Computed values

BaBr2 [P4/n] (temperature: 300) was studied in r2SCAN+rVV10, where its lattice thermal conductivity in its best direction at 300 K by the Boltzmann equation in r2SCAN equals 0.73 W/(m K), its mean lattice thermal conductivity with one isotope of each element at 300 K by the Boltzmann equation in r2SCAN equals 0.67 W/(m K), its share of the heat-carrying phonons' scattering that is by four-phonon collisions at 300 K by the Boltzmann equation in r2SCAN equals 8 % and its free path beyond which half of the heat is carried at 300 K by the Boltzmann equation in r2SCAN equals 13.0 nm. ThTa2O7 [#12] was studied in r2SCAN meta-GGA, where its volume equals 12.5 Å³/atom. Within r2SCAN+rVV10, Tl2PdBr6 [#148] is found to have a density of 6.31 g/cm³ and a cohesive energy of 2.66 eV/atom. Within r2SCAN meta-GGA, TiSiAs [#129] is found to have a net magnetic moment of 0.00 μB/atom. La2ZnO4 [I4/mmm] was studied in r2SCAN+rVV10, where its volume equals 13.7 Å³/atom. Sb3AsO6 [#2] was studied in r2SCAN+rVV10, where its volume equals 17.1 Å³/atom. Li2Si6O13 [C2] was studied in r2SCAN+rVV10, where its volume equals 12.9 Å³/atom. Within r2SCAN meta-GGA, Pt2Cu2H [#227] is found to have a density of 14.04 g/cm³, an energy above competing phases of 243 meV/atom, a cohesive energy of 4.20 eV/atom and a states at Fermi level of 0.334 per eV per atom. Within r2SCAN meta-GGA, TlY(TeO3)2 [#14] is found to have a density of 6.01 g/cm³, an energy above competing phases of 18 meV/atom and a cohesive energy of 4.58 eV/atom. Within r2SCAN+rVV10, CsVOF4 [P4] is found to have a density of 3.71 g/cm³, an energy above competing phases of 24 meV/atom and a cohesive energy of 4.82 eV/atom. Within r2SCAN+rVV10, for the best-conducting or the mean polarisation, Ca3PbF4 [#123] is found to have a photon energy at which transitions between bands give an ε2 of 1 for the best-conducting or the mean polarisation of 3.16 eV and an energy of the lowest plasmon for the best-conducting or the mean polarisation of 2.47 eV. Within a learned potential, harmonic, on a structure that the potential relaxed and DFT didn't, NaBF4 [#88] is found to have a lowest optical phonon at Γ (negative if imaginary) by a learned potential of 102 cm⁻¹, a highest phonon at Γ without the LO shift by a learned potential of 1133 cm⁻¹, a lowest phonon among the waves that double the cell (negative if imaginary) by a learned potential of 36 cm⁻¹, a most imaginary phonon (negative, or 0 if there is none) by a learned potential of 0 cm⁻¹, a top of the phonon spectrum by a learned potential of 1203 cm⁻¹ and a mean phonon frequency by a learned potential of 424 cm⁻¹. Within r2SCAN meta-GGA, LiBaHS [P4/nmm] is found to have an energy above competing phases of 20 meV/atom. Within r2SCAN meta-GGA, RbY2CuS4 [Cmcm] is found to have a net magnetic moment of 0.00 μB/atom. Within HSE06 hybrid DFT, LaAgSiS4 [#40] is found to have a calculated band gap of 2.64 eV. When it is measured, the band gap is 2.62 eV (powder, diffuse reflectance). Within phonons alone in r2SCAN, at 300 K, Nb2AlSb3 [#115] is found to have a mean free path of electrons at 300 K of 16.3 nm. HgVO3 [#2] was studied in r2SCAN+rVV10, where its static dielectric constant equals 15.6. Within HSE06 hybrid DFT, LiLu(CN2)2 [#12] is found to have a calculated band gap of 4.40 eV. KNbB2O6 [#9] was studied in r2SCAN+rVV10, where its density equals 3.21 g/cm³, its energy above competing phases equals 30 meV/atom and its cohesive energy equals 6.46 eV/atom. SbBO3 [P21] was studied in r2SCAN, of the electrons alone, where its birefringence equals 0.270 and its refractive index equals 1.912. Within r2SCAN meta-GGA, Lu2IrHg [#225] is found to have a net magnetic moment of 0.00 μB/atom. Within r2SCAN+rVV10, KSi2BO6 [#88] is found to have a net magnetic moment of 0.00 μB/atom. Within HSE06 hybrid DFT, CrVO4-type InPO4 [#63] is found to have a calculated least direct gap of 4.60 eV. Cs2ZrF6 [#225] was studied in DFT (PBEsol), where its formation energy equals -3.41 eV/atom. Within isotropic Eliashberg theory in PBEsol, ZrTe4 [#124] is found to have a superconducting temperature by isotropic Eliashberg theory of 0.0 K. RbKS [#62] was studied in r2SCAN meta-GGA, where its net magnetic moment equals 0.00 μB/atom. Within Boltzmann equation in PET-MAD, on a structure that the potential relaxed and DFT didn't, Ba3SnSe4I2 [Cmc21] (temperature: 300) is found to have a share of the lattice thermal conductivity that is tunnelling between modes at 300 K by the Boltzmann equation in a learned potential of 28 %, a share of the heat-carrying phonons' scattering that is by four-phonon collisions at 300 K by the Boltzmann equation in a learned potential of 8 % and a free path beyond which half of the heat is carried at 300 K by the Boltzmann equation in a learned potential of 14.3 nm. Y2C electride [R-3m] was studied in r2SCAN meta-GGA, where its net magnetic moment equals 0.10 μB/atom. Within r2SCAN+rVV10, BaCdSbF [#129] is found to have a formation energy of -2.05 eV/atom. Within r2SCAN meta-GGA, PdAu2 [#12] is found to have a formation energy of -0.10 eV/atom. Within r2SCAN meta-GGA, RaAcTl2 [Amm2] is found to have a density of 8.78 g/cm³, a cohesive energy of 2.69 eV/atom and a states at Fermi level of 0.81 per eV per atom. PbBi2Te2 [#164] was studied in r2SCAN+rVV10, where its density equals 8.44 g/cm³, its energy above competing phases equals 7 meV/atom, its cohesive energy equals 2.92 eV/atom and its states at Fermi level equals 0.03 per eV per atom.